* ZrPbO₃ (Amm2, No. 38), +1.5% [010] uniaxial strain: PET-OMat-S (machine-learned potential) (remark: without LO-TO splitting) top zone-centre optical mode 519 cm-1
* InH₂Cl (P6/mmm, No. 191): PET-OMAD-S (machine-learned potential) volume 15 A^3/atom
* NaAuTe (P63/mmc): PBEsol density 7.383 g/cm3, nearest-neighbor distance averaged over all atoms 2.916 Å, a-axis length 4.629 Å, c-axis length 8.425 Å, mean bond length between the Na site and its 6 nearest neighbours 3.403 Å; vs experiment: a = 4.567, c = 8.483 Å (diffraction)
* HgCd₂MgSe₄ (Pmm2, No. 25), +1.5% [010] uniaxial strain: PBE (remark: doubtful) harmonic average of the effective mass of holes over crystal directions 0.177 m_0